| Compound | Space group | System | Functional | Remark | Result | experiment |
|---|---|---|---|---|---|---|
| orthorhombic Sb₂Se₃ | #62 | - | r2SCAN+rVV10 | - | average volume per atom 28 Å^3/atom | volume = 27.09 Å³/atom (diffraction) |
| BaYAgSSe₂ | #63 | - | DFT-r2SCAN | - | electron effective mass 0.60 mₑ | - |
| HfSi₂GeO₈ | #35 | - | DFT-r2SCAN | without LO-TO splitting | highest optical phonon frequency at Γ 908 cm⁻¹ | - |
| B2NP | P3m1 | -1.5% biaxial strain in the (11-20) plane | GFN1-xTB (tight binding) | - | strain energy 7.566 meV/atom; average in-plane normal stress (+ tensile, − compressive) -9.252 GPa | - |
| Bi₂GeO₅ | #36 | (001) biaxial strain, ε = +1% | rev-vdW-DF2 | - | calculated smallest direct gap 2.614 eV | Bi2GeO5 (orthorhombic, Cmc21): optical gap = 3.35 eV (powder, nanostructure, from absorption edge near 370 nm, nanosheet microflowers, UV-vis diffuse reflectance) |
| ordered Ca₀.₇₅Sr₀.₂₅O | #65 | - | DD-RSH-CAM | - | calculated Eg 6.6 eV | - |
| orthorhombic ZnSiN2 | Pna21 | - | HSE06+BSE | - | refractive index at 589 nm including excitonic effects 2.300 | ZnSiN2 (Pna21): refractive index = 2.205 (film, at 676.4 nm, along c, TE max guided mode, assumed to be n_z) |
| Zn3SeTe2 | Pmm2 | - | Stillinger-Weber (force field) | - | bulk modulus B 68 GPa | - |
| W₂Nb | #63 | (100) biaxial strain, ε = +2.4% | DFT (LDA) | - | average volume per atom 16 Å^3/atom | - |
| InSb₂Te | #2 | (010) biaxial strain, ε = -1.5% | DFT-PBEsol | - | unit-cell parameter a 4.225 Å; lattice constant b 6.859 Å; c lattice constant 8.870 Å; calculated density 7.018 g/cm^3; ⟨dNN⟩ 2.929 Å; shortest Sb–neighbor distance in the first coordination shell 2.911 Å | - |
| RbLiZnS₂ | #15 | (100) biaxial strain, ε = +3% | PET-MAD-S 1.6 (machine-learned potential) | - | strain energy 6.861 meV/atom; average in-plane normal stress (+ tensile, − compressive) 1.565 GPa | - |
| HfMo2VC4 | P4/mmm | - | DFT-HSE06 | doubtful: it includes the strain energy of another functional's geometry | enthalpy of formation -0.2 eV per atom | - |